crystal, space group, system, functional, remark, result, measured
W₂CuAl₅, P4̄m2, "gap: HSE06, wavelength: 365, period: 100, width: 30, height: 150", an index that was given by hand, "a lower bound, with an index that was given by hand", wire-grid polarizer extinction ratio at 365 nm 67.6 dB, -
WRuB6, Imm2, (101) surface, r2SCAN, -, surface energy per unit area 2.98 J m⁻², -
Mo2Ga2C, P63/mmc, -, isotropic Eliashberg theory in r2SCAN, -, superconducting critical temperature Tc from the isotropic Eliashberg equations 0.0 K, -
AuS₃O₉F₃, P2₁/c, -, HSE06+D3, -, cell volume per atom 14.8 Å³ per atom, volume 15.06 Å³/atom (diffraction)
(As₂)(As₄S₄), P4̄m2, (001) surface, r2SCAN+rVV10, -, surface energy per unit area 0.11 J m⁻², -
NaW2SbO8, P1, -, "an optimally tuned hybrid (PBE-based, with a spin-orbit correction)", -, min. direct gap minus Eg (optimally tuned hybrid DFT) 0.30 eV, -
Ti₂NS₂, P3̄m1, -, vdW-DF-cx, -, cell volume per atom 14.4 Å³ per atom, -
MnFe₃Ga, P2₁/m, -, r2SCAN, -, compression modulus 132 GPa, -